[DFT (r2SCAN)] DyCo4B in P6/mmm (remark: 4f moments left out; the magnetic order is undecided): maximum local magnetic moment = 1.91 μB, magnetisation μ0M = 0.71 T, abs((N_↑ − N_↓)/(N_↑ + N_↓)) at EF = 29 %; vs experimental value: saturation moment per atom = 1.03 μB (CeCo4B type, 4.2 K)
[r2SCAN+U] VOF2 in Cc, #9: maximum local magnetic moment = 0.74 μB, magnetisation μ0M = 0.00 T, lowest energy among non-FM spin configurations, referenced to FM = -5 meV per magnetic atom
[DFT (r2SCAN)] SrRuO4 in I41/a: maximum local magnetic moment = 0.80 μB, magnetisation μ0M = 0.00 T, lowest energy among non-FM spin configurations, referenced to FM = -9 meV per magnetic atom
[r2SCAN+U] BaCuV2O7 in Pnma, #62 (remark: the magnetic order is undecided): maximum local magnetic moment = 0.73 μB, magnetisation μ0M = 0.07 T, lowest energy among non-FM spin configurations, referenced to FM = 0.0 meV per magnetic atom
[DFT (r2SCAN)] La6Pd2Ag in P-31m: maximum local magnetic moment = 0.13 μB, magnetisation μ0M = 0.10 T, abs((N_↑ − N_↓)/(N_↑ + N_↓)) at EF = 5 %
[DFT (r2SCAN)] CuCrVS4 in Imma, #74: maximum local magnetic moment = 2.74 μB, magnetisation μ0M = 0.39 T, abs((N_↑ − N_↓)/(N_↑ + N_↓)) at EF = 80 %, lowest energy among non-FM spin configurations, referenced to FM = 25 meV per magnetic atom
[DFT (r2SCAN)] Mn3SiN in I4/mcm: maximum local magnetic moment = 2.96 μB, magnetisation μ0M = 0.44 T, abs((N_↑ − N_↓)/(N_↑ + N_↓)) at EF = 32 %, lowest energy among non-FM spin configurations, referenced to FM = -176 meV per magnetic atom
[DFT (r2SCAN)] CuRuO4 in Pnc2, #30: maximum local magnetic moment = 1.03 μB, magnetisation μ0M = 0.00 T, abs((N_↑ − N_↓)/(N_↑ + N_↓)) at EF = 0.00 %
[DFT (r2SCAN)] Fe3Co2 in R-3m, #166: maximum local magnetic moment = 3.00 μB, magnetisation μ0M = 2.47 T, abs((N_↑ − N_↓)/(N_↑ + N_↓)) at EF = 37 %, lowest energy among non-FM spin configurations, referenced to FM = 231 meV per magnetic atom; vs experimental value: Fe3Co2 (Im-3m): saturation magnetisation = 2.45 T (film, electrodeposited with 3 g/L reducer additive, unannealed, under 0.8% boron, VSM)
[DFT (r2SCAN)] ScCrC2 in P63/mmc: maximum local magnetic moment = 1.20 μB, magnetisation μ0M = 0.00 T, abs((N_↑ − N_↓)/(N_↑ + N_↓)) at EF = 0.00 %, lowest energy among non-FM spin configurations, referenced to FM = -71 meV per magnetic atom
[DFT (r2SCAN)] Ca3FeRhO6 in R-3c, #167: maximum local magnetic moment = 3.84 μB, magnetisation μ0M = 0.00 T, lowest energy among non-FM spin configurations, referenced to FM = -2 meV per magnetic atom
[DFT (r2SCAN)] Co2MnPb in Fm-3m, #225: maximum local magnetic moment = 3.56 μB, magnetisation μ0M = 1.15 T, abs((N_↑ − N_↓)/(N_↑ + N_↓)) at EF = 22 %, lowest energy among non-FM spin configurations, referenced to FM = 62 meV per magnetic atom
[DFT (r2SCAN)] Zr2Fe2Ni5 in C2/m, #12: maximum local magnetic moment = 2.79 μB, magnetisation μ0M = 0.00 T, abs((N_↑ − N_↓)/(N_↑ + N_↓)) at EF = 0.00 %, lowest energy among non-FM spin configurations, referenced to FM = -4 meV per magnetic atom
[r2SCAN+U] Bi2NiMnO6 in C2/c: maximum local magnetic moment = 2.73 μB, magnetisation μ0M = 0.50 T, lowest energy among non-FM spin configurations, referenced to FM = 13 meV per magnetic atom; vs experimental value: Bi2NiMnO6 (monoclinic rock-salt ordered double perovskite, C2): saturation moment per atom = 0.41 μB (ceramic, 5 K, SQUID magnetometry)
[DFT (r2SCAN)] Mg3MnRh4 in Pmmm, #47: maximum local magnetic moment = 3.75 μB, magnetisation μ0M = 0.00 T, abs((N_↑ − N_↓)/(N_↑ + N_↓)) at EF = 0.00 %, lowest energy among non-FM spin configurations, referenced to FM = -11 meV per magnetic atom
[DFT (r2SCAN)] Fe3Si in Fm-3m, #225: maximum local magnetic moment = 2.65 μB, magnetisation μ0M = 1.72 T, lowest energy among non-FM spin configurations, referenced to FM = 78 meV per magnetic atom; vs experimental value: ordered moment = 2.15 μB (Cu2MnAl type, for Fe, Fe II site), saturation magnetisation = 1.24 T
[r2SCAN+U] TiVO4 in Cmmm, #65: maximum local magnetic moment = 0.83 μB, magnetisation μ0M = 0.00 T, lowest energy among non-FM spin configurations, referenced to FM = -2 meV per magnetic atom
[DFT (r2SCAN)] Ba3Bi2V3O14 in P-1: maximum local magnetic moment = 0.25 μB, magnetisation μ0M = 0.00 T, lowest energy among non-FM spin configurations, referenced to FM = -3 meV per magnetic atom
[DFT (r2SCAN)] FeIr in Pm-3m, #221: maximum local magnetic moment = 3.35 μB, magnetisation μ0M = 0.00 T, abs((N_↑ − N_↓)/(N_↑ + N_↓)) at EF = 0.00 %, lowest energy among non-FM spin configurations, referenced to FM = -138 meV per magnetic atom
[hybrid DFT (HSE06)] Cu2CoTeO6 in I212121: maximum local magnetic moment = 2.61 μB, magnetisation μ0M = 0.00 T, lowest energy among non-FM spin configurations, referenced to FM = -5 meV per magnetic atom
[r2SCAN+U] BaMn2Fe4O11 in Cc, #9: maximum local magnetic moment = 3.95 μB, magnetisation μ0M = 0.36 T, lowest energy among non-FM spin configurations, referenced to FM = -150 meV per magnetic atom
[DFT (r2SCAN)] CrGa2 in C2/c, #15: maximum local magnetic moment = 3.02 μB, magnetisation μ0M = 0.00 T, abs((N_↑ − N_↓)/(N_↑ + N_↓)) at EF = 0.00 %, lowest energy among non-FM spin configurations, referenced to FM = -267 meV per magnetic atom
[DFT (r2SCAN)] antiperovskite Ca3GeN: maximum local magnetic moment = 0.30 μB, magnetisation μ0M = 0.06 T, abs((N_↑ − N_↓)/(N_↑ + N_↓)) at EF = 44 %, lowest energy among non-FM spin configurations, referenced to FM = 8 meV per magnetic atom
[DFT (r2SCAN)] Cs6VF12 in R-3, #148 (remark: the magnetic order is undecided): maximum local magnetic moment = 0.15 μB, magnetisation μ0M = 0.02 T, abs((N_↑ − N_↓)/(N_↑ + N_↓)) at EF = 100 %, lowest energy among non-FM spin configurations, referenced to FM = 0.0 meV per magnetic atom
[B3LYP] AgCoF6 in P-1, #2 (remark: the magnetic order is undecided): maximum local magnetic moment = 2.99 μB, magnetisation μ0M = 0.00 T
[DFT (r2SCAN)] K4ReO5 in I4, #79: maximum local magnetic moment = 0.35 μB, magnetisation μ0M = 0.07 T, lowest energy among non-FM spin configurations, referenced to FM = 1 meV per magnetic atom
[DFT (r2SCAN)] TiAs in Fm-3m: maximum local magnetic moment = 0.39 μB, magnetisation μ0M = 0.00 T, abs((N_↑ − N_↓)/(N_↑ + N_↓)) at EF = 0.00 %, lowest energy among non-FM spin configurations, referenced to FM = -7 meV per magnetic atom
[DFT (r2SCAN)] Ca2FeIrO6 double perovskite: maximum local magnetic moment = 3.74 μB, magnetisation μ0M = 0.00 T, lowest energy among non-FM spin configurations, referenced to FM = -25 meV per magnetic atom
[DFT (r2SCAN)] BiNi2O4 in Fd-3m (remark: the magnetic order is undecided): maximum local magnetic moment = 1.50 μB, magnetisation μ0M = 0.43 T, abs((N_↑ − N_↓)/(N_↑ + N_↓)) at EF = 21 %, lowest energy among non-FM spin configurations, referenced to FM = 1 meV per magnetic atom
[DFT (r2SCAN)] MnFeSi2 in P2_1, #4: maximum local magnetic moment = 1.99 μB, magnetisation μ0M = 0.81 T, abs((N_↑ − N_↓)/(N_↑ + N_↓)) at EF = 67 %, lowest energy among non-FM spin configurations, referenced to FM = 21 meV per magnetic atom
[r2SCAN+U] Ba3Mn2RuO9 in C2/m, #12: maximum local magnetic moment = 2.97 μB, magnetisation μ0M = 0.00 T, lowest energy among non-FM spin configurations, referenced to FM = -74 meV per magnetic atom
[DFT (r2SCAN)] Y3CTe in Cmcm, #63 (remark: the magnetic order is undecided): maximum local magnetic moment = 0.04 μB, magnetisation μ0M = 0.05 T, abs((N_↑ − N_↓)/(N_↑ + N_↓)) at EF = 7 %